First-principles data

Measurements on TiCo (Pm-3m) find a bulk modulus of 154 GPa. Calculations on B2 TiCo with r2SCAN meta-GGA yield an incompressibility of 159 GPa.

With DFT (PBEsol), we obtain for Ag<sub>5</sub>Cu<sub>3</sub> (Amm2, orthorhombic) (+0.8% uniaxial deformation along [010]) an electronic density of states near the Fermi level (within about 0.2 eV) of 0.262 states/eV per atom and a σ (uniaxial, tension positive) of 0.736 GPa.

Calculations on CuAl<sub>3</sub>P<sub>2</sub>S<sub>2</sub> (P-4m2, tetragonal) (lattice parameters set to CuAl<sub>3</sub>P<sub>2</sub>Se<sub>2</sub> values) with HSE06 hybrid DFT yield a calculated VBM–CBM gap of 2.38 eV.

Calculations on LiGaC<sub>4</sub>N<sub>4</sub> (P-43m, cubic) with DD-RSH-CAM yield a calculated min. direct gap of 11.08 eV.

Calculations on Ni<sub>2</sub>AlB<sub>2</sub> (Cmmm, orthorhombic) with TM yield an electronic density of states near the Fermi level (within about 0.2 eV) of 0.240 states/eV per atom.

With DFT (PBEsol), we obtain for RuNi<sub>5</sub>Si<sub>6</sub> (Pmm2, orthorhombic) (remark: without LO-TO splitting) a top zone-centre optical mode of 428 cm-1.

In the lab, unstrained Mn3Ge (D0_22, I4/mmm) shows a saturation moment per atom of 0.23 μB (298 K, composition Mn3.4Ge). With LAK, we obtain for Cu3Au-type Mn<sub>3</sub>Ge (+1.6% biaxial strain in (111), no Poisson relaxation) a net spin moment of 2.58 μB per atom.

Calculations on SnTa<sub>2</sub>S<sub>2</sub>Se<sub>4</sub> (P3m1, trigonal) with optB88-vdW yield a calculated VBM–CBM gap of 0.00 eV.

Calculations on Co2Se3 (R-3) with PET-OMat-S (machine-learned potential) yield a mean atomic volume of 17.0 A^3/atom.

Calculations on Li<sub>3</sub>Y<sub>3</sub>Pd<sub>2</sub>PtSi<sub>3</sub> (Cm, monoclinic) (Imm2 site ordering) with DFT (PBEsol) yield a lattice parameter a of 7.811 angstrom, a length of lattice vector b of 13.53 angstrom, a lattice constant c of 4.509 angstrom, a volumetric mass density of 6.651 g cm⁻³ and a mean nearest-neighbour distance of 2.742 angstrom.

Calculations on Sr<sub>3</sub>PbH<sub>2</sub> (Cmcm, orthorhombic) with DFT (PBEsol) yield an incompressibility of 29 GPa.

Calculations on C15H26O3S (P1) (at 1 GPa) with DFT-LDA (remark: doubtful: the cell may not be fully relaxed) yield a m<sub>h</sub>* (harmonic average over directions) of 3.907 m_e.

Calculations on NbS (P-6m2) (-2% biaxial strain in the (10-10) plane) with PBEsol+DMFT yield a largest lasting magnetic moment of any d shell in the paramagnetic regime of 0.113 μ_B, a largest instantaneous d-shell magnetic moment of 1.714 μ_B and a quasiparticle mass renormalisation of 1.115.

Calculations on ZnRh<sub>7</sub> (Fm-3m, cubic) with HSE06 hybrid DFT yield an incompressibility of 266 GPa.

Calculations on Y<sub>5</sub>HfN<sub>6</sub> (C2/m, monoclinic) with r2SCAN meta-GGA yield an electronic density of states near the Fermi level (within about 0.4 eV) of 0.121 states/eV per atom.

With r2SCAN+rVV10, we obtain for NbWS<sub>4</sub> (Cm, monoclinic) a lattice parameter a of 12.29 angstrom, a length of lattice vector b of 3.260 angstrom, a lattice constant c of 5.660 angstrom, a volumetric mass density of 6.002 g cm⁻³, a mean nearest-neighbour distance of 2.420 angstrom and a lattice parameter β (conventional cell) of 98.92 deg.

Calculations on C16H10ZnN4O2 (P-1) (+2.4% uniaxial strain along [100]) with DFT-LDA (remark: doubtful) yield a m<sub>h</sub>* (harmonic average over directions) of 4.036 m_e.

Calculations on Nb<sub>7</sub>Sn (I4/mmm, tetragonal) with r2SCAN meta-GGA yield a C<sub>33</sub> of 225.5 GPa, a C<sub>44</sub> of 35.06 GPa, an isotropic Poisson ratio (VRH) of 0.382, a longitudinal sound speed in the polycrystalline material of 5.102 km s⁻¹, a polycrystalline shear wave velocity of 2.233 km s⁻¹ and a Debye characteristic temperature from elastic data of 283.9 K.

Calculations on Fe<sub>2</sub>Ga<sub>2</sub>O<sub>5</sub> (P-3m1, trigonal) (spin-polarized, FM) with r2SCAN-L yield a calculated VBM–CBM gap of 0.00 eV.

With HSE06 hybrid DFT, we obtain for Cd4Mg3S6Se (R3m) a calculated VBM–CBM gap of 2.15 eV.

Calculations on carbon dioxide phase III with r2SCAN+rVV10 yield a m<sub>h</sub>* (harmonic average over directions) of 2.568 m_e.

Calculations on C<sub>8</sub>H<sub>6</sub>Te<sub>2</sub> (P2<sub>1</sub>/c, monoclinic) with PBEsol+D3(BJ) (remark: doubtful) yield a m<sub>h</sub>* (harmonic average over directions) of 1.322 m_e.

Calculations on TiTa4Fe5 (P4/mmm) with optB88-vdW yield an electronic density of states near the Fermi level (within about 0.2 eV) of 0.801 states/eV per atom, an electron spin polarization in an energy window around E<sub>F</sub> of 67.70 % and a highest spin moment of any atom of 1.080 μ_B.

With DFT (PBEsol), we obtain for SnZnSe<sub>2</sub> (I-42d, tetragonal) a volumetric mass density of 5.797 g cm⁻³, a mean nearest-neighbour distance of 2.559 angstrom, a lattice parameter a of 6.969 angstrom, a lattice constant c of 8.068 angstrom and a ⟨d⟩ from the Sn site to its 4 NNs of 2.911 angstrom.